crystal & symmetry & case & method & total magnetic moment per atom [μ_B/atom] & experimental value \\
\hline
CrFe & Pm-3m & 1 + 1 superlattice & PBEsol & 0.91 & Fe0.5Cr0.5 (alloy, Im-3m): saturation moment per atom 0.93 μB (saturation magnetisation at 0 K) \\